DFT results

Experiment gives PdSi (Pnma) a volume of 14.65 Å³/atom (diffraction). With DFT (PBE), we obtain for PdSi [#225] a volume of 16.2 Å³ per atom. In experiments on PdSe (P42/mbc), the volume is 19.50 Å³/atom (153 K, diffraction). With r2SCAN meta-GGA, we obtain for PdSe [#225] a volume of 18.1 Å³ per atom. Calculations on NbAl [Cmmm] with r2SCAN meta-GGA yield a volume of 16.7 Å³ per atom. With SevenNet-l3i5 (machine-learned potential), we obtain for In2SbBi [#115] a volume of 38.4 Å³ per atom. With MACE-MPA-0 (machine-learned potential), we obtain for eta-Cu2In a volume of 15.5 Å³ per atom. With SevenNet-l3i5 (machine-learned potential), we obtain for ordered PbSe0.5Te0.5 [#166] a volume of 32.7 Å³ per atom. Calculations on MnSnSb [#70] with DFT (PBE) yield a volume of 20.6 Å³ per atom. In the lab, ZrO2 (P21/c) shows a volume of 11.74 Å³/atom (diffraction). Calculations on rutile-type ZrO2 with DFT-LDA yield a volume of 12.5 Å³ per atom. Calculations on MgCu2-type ScAl2 with DFT (PBE) yield a volume of 18.2 Å³ per atom. Calculations on GaVGe2 [#186] with r2SCAN meta-GGA yield a volume of 18.0 Å³ per atom. With SevenNet-0 (machine-learned potential), we obtain for La2PbZrO6 [R-3] a volume of 16.8 Å³ per atom. As measured, unstrained GaSe (P63/mmc) has a volume of 24.24 Å³/atom (diffraction). Calculations on 3R-GaSe (ε_biax = -1% in the (0001) plane) with optB88-vdW yield a volume of 25.6 Å³ per atom. With DFT (PBEsol), we obtain for Nb4AlTe8 [F-43m] (+1.5% biaxial strain in the (111) plane) a volume of 26.5 Å³ per atom. With DFT (PBEsol), we obtain for Be12Ti [#139] a volume of 8.6 Å³ per atom. With GFN1-xTB (tight binding), we obtain for ordered Sn0.5Ge0.5 [#186] a volume of 28.3 Å³ per atom. Measurements on NiAl (Pm-3m) find a volume of 11.96 Å³/atom (diffraction). Calculations on NiAl [#59] with PET-OMat-S (machine-learned potential) yield a volume of 12.5 Å³ per atom. As measured, KI (Fm-3m) has a volume of 44.09 Å³/atom (diffraction). With DFT-LDA, we obtain for KI [#225] a volume of 39.2 Å³ per atom. With SevenNet-0 (machine-learned potential), we obtain for CdZnSc4O8 [#216] a volume of 12.9 Å³ per atom. Calculations on ReMoSSe3 [#156] with rev-vdW-DF2 yield a volume of 19.4 Å³ per atom. With rev-vdW-DF2, we obtain for ordered In0.5Ga0.5N [#160] a volume of 14.0 Å³ per atom. Calculations on SrV7O12 [#148] with PBE+U yield a volume of 11.0 Å³ per atom. Calculations on BaSrRu2O6 [#38] (ε_[100] = +2.4%, uniaxial) with SevenNet-l3i5 (machine-learned potential) yield a volume of 13.2 Å³ per atom. Calculations on Co3Pd2Ni3 [#6] with DFT (PBE) yield a volume of 12.2 Å³ per atom. With PBE+U, we obtain for Eu5NiSn3 [#193] a volume of 32.1 Å³ per atom. Calculations on Rh2Bi [#225] with r2SCAN meta-GGA yield a volume of 19.5 Å³ per atom. Calculations on EuSrO2 [#10] (ε_[001] = +2.4%, uniaxial) with DFT (PBE) yield a volume of 17.1 Å³ per atom. With DFT (PBEsol), we obtain for Ti3MoAl8 [#44] (ε_biax = -1.5% in the (001) plane) a volume of 15.1 Å³ per atom. Experiment gives unstrained Cs2MnSnTe4 (Fddd) a volume of 41.67 Å³/atom (diffraction). Calculations on Cs2MnSnTe4 [Fddd] (+2.4% uniaxial strain along [010]) with MACE-MPA-0 (machine-learned potential) yield a volume of 44.9 Å³ per atom. Calculations on LaLuAl2O6 [#44] with DFT (PBEsol) yield a volume of 10.5 Å³ per atom. Calculations on Mg4SnSiO8 [#216] with DFT (PBEsol) yield a volume of 10.4 Å³ per atom. Experimentally, Ni (Fm-3m) has a volume of 10.94 Å³/atom (293 K, diffraction). With MACE-MPA-0 (machine-learned potential), we obtain for Ni [#139] a volume of 10.9 Å³ per atom. Calculations on FeSi-type CoSi (external pressure of 6 GPa) with r2SCAN meta-GGA yield a volume of 10.3 Å³ per atom.